Computed values

Crystal, Symmetry, Functional, Debye temperature θ_D [K], measured
half-Heusler titanium cobalt antimonide, -, HSE06, 440, "Debye temperature = 416 K (polycrystal, from elastic constants, from speeds of sound)"
1T-HfTe2, P-3m1, r²SCAN, 135, -
La2S3, Pnma, HSE06, 304, Debye temperature = 317 K (α)
NaCl-type potassium iodide, -, HSEsol, 133, Debye temperature = 132 K (limit as T approaches 0 K)